{"compound": "monoclinic GaIn3S4Te2", "space_group": "Cm, monoclinic", "system": "chlorine substitutional on sulfur (ClS) (site 4 of 4), substituted fraction x = 1/12", "method": "r2SCAN+SOC", "density of states within about 0.4 eV of the Fermi level [states/eV per atom]": 0.101}
{"compound": "monoclinic Zr8CN2 (001) surface", "space_group": "C2/m, monoclinic", "system": "4.9 Å slab", "method": "r2SCAN meta-GGA", "mean distance to the nearest neighbour [Å]": 2.244, "distance between the film's outermost nuclei [Å]": 2.687, "shortest distance between two atoms [Å]": 2.217}
{"compound": "HfZrZn4", "space_group": "F-43m", "method": "r2SCAN+SOC", "density of states within about 0.4 eV of the Fermi level [states/eV per atom]": 0.915}
{"compound": "monoclinic AlCu12PtCo2", "space_group": "C2/m, monoclinic", "method": "DFT (PBEsol)", "lattice constant a [Å]": 12.92, "lattice constant b [Å]": 3.632, "lattice constant c [Å]": 7.986}
{"compound": "orthorhombic Zr6MoHfO16", "space_group": "I222, orthorhombic", "method": "PBE0", "net magnetic moment [μB per atom]": 0.1}
{"compound": "C40 MoSi2", "method": "HSE03", "onset of strong absorption (10 per μm) [eV]": 1.539, "reflectance at 589 nm [%]": 54.71, "refractive index at 589 nm": 6.029, "extinction coefficient at 589 nm": 1.960, "refractive index at 193 nm": 2.776, "extinction coefficient at 193 nm": 3.820, "lab value": "MoSi2 (C11b, I4/mmm): refractive index 2.52 (single crystal, at 281.8 nm, in the basal plane, ellipsometry)"}
{"compound": "monoclinic InMgCsAs2 (010) surface", "space_group": "C2/m, monoclinic", "system": "6.6 Å slab", "method": "AM05", "work function [eV]": 3.4}
{"compound": "orthorhombic CuGeNO (010) surface", "space_group": "Pmc2_1, orthorhombic", "system": "20.2 Å slab", "method": "HSE06 hybrid DFT", "mean distance to the nearest neighbour [Å]": 1.818, "distance between the film's outermost nuclei [Å]": 17.07, "shortest distance between two atoms [Å]": 1.748}
{"compound": "Heusler SnCo2Mn", "method": "AM05", "density of states within about 0.4 eV of the Fermi level [states/eV per atom]": 0.513, "spin polarisation near the Fermi level [%]": 33.94, "largest spin moment on one atom [μB]": 3.152, "lab value": "ordered moment 4 μB (L2_1, for Mn)"}
{"compound": "WRu4", "space_group": "I4/m", "method": "r2SCAN meta-GGA", "density of states within about 0.4 eV of the Fermi level [states/eV per atom]": 0.959}
{"compound": "tetragonal HgLiFrSe2", "space_group": "I-4m2, tetragonal", "method": "PET-MAD-S 1.6 (machine-learned potential)", "volume [Å³ per atom]": 30}
{"compound": "rhombohedral B7P2As3Sb2", "space_group": "R3m, rhombohedral", "system": "nitrogen substitutional on phosphorus (NP) (site 1 of 2), substituted fraction x = 1/6", "method": "PET-OMAD-S (machine-learned potential)", "substitution energy [eV]": 1.9}
{"compound": "orthorhombic Cu4Ti (001) surface", "space_group": "Pnma, orthorhombic", "system": "19.2 Å slab", "method": "BEEF-vdW", "density of states within about 0.2 eV of the Fermi level [states/eV per atom]": 0.514}
{"compound": "monoclinic Ga2InBaGe (100) surface", "space_group": "C2, monoclinic", "system": "9.7 Å slab", "method": "HSE06 hybrid DFT", "remark": "doubtful", "density of states within about 0.2 eV of the Fermi level [states/eV per atom]": 0.269}
{"compound": "monoclinic In6NiRh5", "space_group": "P2/m, monoclinic", "system": "neutral missing rhodium atom (VRh) (site 2 of 3), 24-atom simulation cell, with respect to the elemental phases", "method": "HSE06 hybrid DFT", "remark": "doubtful: it includes the strain energy of another functional's geometry", "formation energy [eV]": 1.3}
{"compound": "tetragonal CuPd2Ta", "space_group": "P4/mmm, tetragonal", "method": "r2SCAN meta-GGA", "lattice constant a [Å]": 2.850, "lattice constant c [Å]": 7.256, "density [g/cm³]": 12.88, "mean distance to the nearest neighbour [Å]": 2.674, "mean distance from Pd to its 12 nearest neighbours [Å]": 2.759}
{"compound": "monoclinic Ga4In2As5Sb", "space_group": "Pm, monoclinic", "system": "neutral gallium-on-arsenic antisite (GaAs) (site 3 of 5), 48-atom simulation cell, with respect to the elemental phases", "method": "r2SCAN meta-GGA", "remark": "doubtful", "formation energy [eV]": 1.8}
{"compound": "keithconnite (Pd20Te7)", "system": "cadmium substitutional on palladium (CdPd) (site 3 of 4), substituted fraction x = 1/20", "method": "vdW-DF-cx", "density of states within about 0.4 eV of the Fermi level [states/eV per atom]": 0.445}
{"compound": "orthorhombic ZrCuTlSe3 (110) surface", "space_group": "Cmcm, orthorhombic", "system": "11.0 Å slab", "method": "MACE-MPA-0 (machine-learned potential)", "surface energy [J/m²]": 0.3}
{"compound": "WMo3Cu2Al10", "space_group": "Cmmm", "system": "Mn substituting for Mo (next to 12 Al), 1 in 6", "method": "r2SCAN meta-GGA", "lattice constant a [Å]": 7.524, "lattice constant b [Å]": 16.34, "lattice constant c [Å]": 3.756, "mean distance from the doped site to its 12 nearest neighbours [Å]": 2.762, "change in volume per atom [%]": -0.387}
{"compound": "orthorhombic PdSr2Ba3 (100) surface", "space_group": "Immm, orthorhombic", "system": "8.7 Å slab", "method": "DFT (PBEsol)", "calculated band gap [eV]": 0.0}
{"compound": "hexagonal Fe6CaGe6", "space_group": "P6/mmm, hexagonal", "system": "platinum substitutional on iron (PtFe), substituted fraction x = 1/18", "method": "MACE-MPA-0 (machine-learned potential)", "substitution energy [eV]": -0.5}
{"compound": "trigonal Mo3TaSe6Te2", "space_group": "P3m1, trigonal", "system": "antimony substitutional on molybdenum (SbMo) (site 2 of 3), substituted fraction x = 1/9", "method": "DFT (PBEsol)", "density of states within about 0.4 eV of the Fermi level [states/eV per atom]": 0.340, "largest spin moment on one atom [μB]": 0.000}
{"compound": "SrCuZnGe2", "space_group": "P4/nmm", "system": "(100) surface, 8.6 Å film", "method": "r2SCAN meta-GGA", "remark": "doubtful", "density of states within about 0.2 eV of the Fermi level [states/eV per atom]": 0.438}
{"compound": "Be2Cl3I", "space_group": "Cm", "system": "neutral Be vacancy, 36-atom cell, from the pure elements", "method": "rVV10", "formation energy [eV]": 4.1}
{"compound": "tetragonal Ga2AgLiSe4", "space_group": "I-4, tetragonal", "system": "tellurium substitutional on selenium (TeSe), substituted fraction x = 1/20", "method": "HSE06 hybrid DFT", "calculated widest gap near the Fermi level [eV]": 2.256, "calculated gap between filled and empty levels [eV]": 2.256, "lab value": "undoped Li0.5Ag0.5GaSe2 (alloy, I-42d): band gap 2.2 eV"}
{"compound": "monoclinic TiRbSe2 (001) surface", "space_group": "C2/c, monoclinic", "system": "5.5 Å slab", "method": "r2SCAN+rVV10", "calculated band gap [eV]": 0.5}
{"compound": "tetragonal AgYTe2", "space_group": "P-42_1m, tetragonal", "method": "WC", "remark": "doubtful: it includes the strain energy of another functional's geometry", "formation energy [eV per atom]": -0.9}
{"compound": "orthorhombic GaTi3C", "space_group": "Cmmm, orthorhombic", "system": "neutral missing titanium atom (VTi) (site 3 of 3), 30-atom simulation cell, with respect to the elemental phases", "method": "r2SCAN+D3(BJ)", "formation energy [eV]": 3.1}
{"compound": "orthorhombic Al3Mn3Si2Ge", "space_group": "Fmm2, orthorhombic", "method": "DFT-LDA", "remark": "doubtful: it includes the strain energy of another functional's geometry", "formation energy [eV per atom]": -0.4}
{"compound": "hexagonal ZnTi4GeC2", "space_group": "P-6m2, hexagonal", "method": "DFT (PBEsol)", "volume [Å³ per atom]": 13}
{"compound": "monoclinic Cu2Au8Mn", "space_group": "C2/m, monoclinic", "method": "DFT (PBEsol)", "volume [Å³ per atom]": 16}